{"formula": "Ce4ThO10", "sg": "I4/m", "xc": "DFT-r2SCAN", "heat of formation [eV/atom]": -3.81}
{"formula": "ZnIrRh₆", "sg": "C2/m", "xc": "DFT-r2SCAN", "heat of formation [eV/atom]": -0.10}
{"formula": "Zr3VSe8", "sg": "C2/m", "xc": "r2SCAN+rVV10", "heat of formation [eV/atom]": -1.33}
{"formula": "IrMoTaZr", "sg": "F4̄3m", "xc": "DFT-r2SCAN", "heat of formation [eV/atom]": -0.55}
{"formula": "BiCdSrI", "sg": "R3̄m", "xc": "r2SCAN+rVV10", "heat of formation [eV/atom]": -1.02}
{"formula": "Ni₄Ca₃As₄", "sg": "Immm", "xc": "DFT-r2SCAN", "heat of formation [eV/atom]": -0.83}
{"formula": "Sc₈CP₃Se₄", "sg": "R3̄m", "xc": "DFT-r2SCAN", "heat of formation [eV/atom]": -1.72}
{"formula": "GaPt₂Zr₂", "sg": "C2/c", "xc": "DFT-r2SCAN", "heat of formation [eV/atom]": -1.02}
{"formula": "Al₄ZnTi₄", "sg": "I4/mmm", "xc": "DFT-r2SCAN", "heat of formation [eV/atom]": -0.36}
{"formula": "MnGa2Se2S2", "sg": "P1", "xc": "DFT-r2SCAN", "heat of formation [eV/atom]": -0.85}
{"formula": "RhNiP₆", "sg": "C2/m", "xc": "DFT-r2SCAN", "heat of formation [eV/atom]": -0.47}
{"formula": "Rb2PdF6", "sg": "Fm-3m", "xc": "DFT-r2SCAN", "heat of formation [eV/atom]": -2.34}
{"formula": "Rh₂YB", "sg": "Cmcm", "xc": "DFT-r2SCAN", "heat of formation [eV/atom]": -0.82}
{"formula": "GaZnHfSc", "sg": "F4̄3m", "xc": "DFT-r2SCAN", "heat of formation [eV/atom]": -0.41}
{"formula": "Rh₄Mg₄Y₃", "sg": "Immm", "xc": "DFT-r2SCAN", "heat of formation [eV/atom]": -0.56}
{"formula": "AgHg2AsO4", "sg": "Pbam", "xc": "DFT-r2SCAN", "heat of formation [eV/atom]": -0.83}
{"formula": "C₁₀H₁₀AuCl₅N₂", "sg": "Ibam", "xc": "r2SCAN+rVV10", "heat of formation [eV/atom]": -0.23}
{"formula": "ScNi7", "sg": "Fm-3m", "xc": "DFT-r2SCAN", "heat of formation [eV/atom]": -0.10}
{"formula": "GaZnPtSr", "sg": "R3m", "xc": "DFT-r2SCAN", "heat of formation [eV/atom]": -0.70}
{"formula": "AlMoB MAB phase", "observed": "formation enthalpy = -132 kJ/mol (layered orthorhombic AlMoB, ceramic, 298 K, thermal analysis and calorimetry with literature data for MoB and Al)", "xc": "DFT-r2SCAN", "heat of formation [eV/atom]": -0.48}
{"formula": "PdY₂Te₃", "sg": "Pnma", "xc": "r2SCAN+rVV10", "heat of formation [eV/atom]": -1.39}
{"formula": "TcZnF₆", "sg": "P3̄1c", "xc": "DFT-r2SCAN", "heat of formation [eV/atom]": -2.52}
{"formula": "SmIrIn", "sg": "P-62m", "xc": "DFT-r2SCAN", "heat of formation [eV/atom]": -0.79}
{"formula": "GaNb₃C", "sg": "Cmcm", "xc": "DFT-r2SCAN", "heat of formation [eV/atom]": -0.58}